Computed values

We ran r²SCAN on rhombohedral TlBiSe2 (thallium bismuth selenide) (space group R3m, No. 160) and found that its mass per unit volume is 7.777 g/cm3, its mean nearest-neighbour distance is 3.016 angstrom, its lattice parameter a is 4.229 angstrom, its c is 23.63 angstrom and its Tl-site bond length averaged over the 6 nearest neighbours is 3.329 angstrom. We ran r²SCAN on monoclinic Ca4N4SeS (space group C2, No. 5) and found that its mass per unit volume is 3.012 g/cm3, its mean nearest-neighbour distance is 2.005 angstrom, its lattice parameter a is 13.82 angstrom, its b lattice parameter is 3.990 angstrom, its c is 6.808 angstrom and its cell angle beta (conventional cell) is 106.0 degrees. When orthorhombic W2TaSi6 (space group Fmmm, No. 69) is calculated with r²SCAN, the mass per unit volume is 9.620 g/cm3, the mean nearest-neighbour distance is 2.619 angstrom, the lattice parameter a is 4.570 angstrom, the b lattice parameter is 7.905 angstrom, the c is 13.71 angstrom and the Ta-site bond length averaged over the 10 nearest neighbours is 2.639 angstrom. When hexagonal V4ZnC2P (space group P-6m2, No. 187) is calculated with r²SCAN, the mass per unit volume is 5.867 g/cm3, the mean nearest-neighbour distance is 2.157 angstrom, the lattice parameter a is 2.995 angstrom, the c is 11.81 angstrom and the Zn-site bond length averaged over the 12 nearest neighbours is 2.865 angstrom. We ran r²SCAN on rhombohedral PbGe3 (space group R3m, No. 160) and found that its mass per unit volume is 6.471 g/cm3, its mean nearest-neighbour distance is 2.554 angstrom, its lattice parameter a is 4.238 angstrom, its c is 42.08 angstrom and its Pb-site bond length averaged over the 4 nearest neighbours is 2.683 angstrom. When Ti3Ag2Ga (space group P4/mmm) is calculated with r²SCAN, the mass per unit volume is 7.270 g/cm3, the mean nearest-neighbour distance is 2.795 angstrom, the lattice parameter a is 2.834 angstrom, the c is 12.20 angstrom and the Ag-site bond length averaged over the 12 nearest neighbours is 2.882 angstrom. We ran r²SCAN on rhombohedral TlBiTe2 (thallium bismuth telluride) (space group R3m, No. 160) and found that its mass per unit volume is 7.667 g/cm3, its mean nearest-neighbour distance is 3.215 angstrom, its lattice parameter a is 4.495 angstrom, its c is 24.83 angstrom and its Tl-site bond length averaged over the 6 nearest neighbours is 3.490 angstrom. Experiment gives TlBiTe2 (R-3m) a density of 8.15 g/cm³ (X-ray density). We ran r²SCAN on tetragonal CaPtNiGa2 (space group I-4m2, No. 119) and found that its mass per unit volume is 8.221 g/cm3, its mean nearest-neighbour distance is 2.586 angstrom, its lattice parameter a is 4.041 angstrom, its c is 10.72 angstrom and its Pt-site bond length averaged over the 4 nearest neighbours is 2.448 angstrom. When MoP2 (space group C2/m) is calculated with r²SCAN, the mass per unit volume is 5.967 g/cm3, the mean nearest-neighbour distance is 2.390 angstrom, the lattice parameter a is 8.477 angstrom, the b lattice parameter is 3.172 angstrom, the c is 7.491 angstrom and the cell angle beta (conventional cell) is 119.2 degrees. Experiment gives it c = 7.472 Å (X-ray diffraction, on the paper's own axes). We ran r²SCAN on Na2Sb2STe2Se (space group P1) and found that its mass per unit volume is 4.405 g/cm3, its mean nearest-neighbour distance is 2.721 angstrom, its lattice parameter a is 6.256 angstrom, its b lattice parameter is 6.285 angstrom, its c is 7.416 angstrom and its Na-site bond length averaged over the 5 nearest neighbours is 3.140 angstrom. When hexagonal Cr2N (dichromium nitride) (space group P63/mmc, No. 194) is calculated with r²SCAN, the mass per unit volume is 7.110 g/cm3, the mean nearest-neighbour distance is 1.980 angstrom, the lattice parameter a is 2.627 angstrom, the c is 9.223 angstrom and the Cr-site bond length averaged over the 3 nearest neighbours is 1.980 angstrom. In the lab, Cr2N (P-31m) shows a density of 6.51 g/cm³ (X-ray density). We ran rVV10 on monoclinic V4C2As3P (space group Pm, No. 6) and found that its mass per unit volume is 5.345 g/cm3, its mean nearest-neighbour distance is 2.265 angstrom, its lattice parameter a is 5.186 angstrom, its b lattice parameter is 3.007 angstrom, its c is 9.785 angstrom and its cell angle beta (conventional cell) is 100.1 degrees.